Calculated properties

When rhombohedral zirconium(IV) selenide [R-3m] is calculated with HSE06+D3(BJ), the calculated E_gap is 0.6 eV. Measurements on ZrSe2 (P-3m1) find a band gap of 1.2 eV.
When rutile-type ruthenium oxide ((110)-plane biaxial strain: +1.5%) is calculated with DFT-HSE06, the calculated E_gap is 0.0 eV. Experiment gives unstrained RuO2 (P42/mnm) a band gap of 0 eV (a metal, no gap).
When tetragonal LuPt3B [P4mm] is calculated with DFT-HSE06, the calculated E_gap is 0.0 eV.
We ran DFT-HSE06 on orthorhombic ordered MoIn0.5Ga0.5O4 [Imm2] (remark: doubtful) and found that its calculated E_gap is 0.8 eV.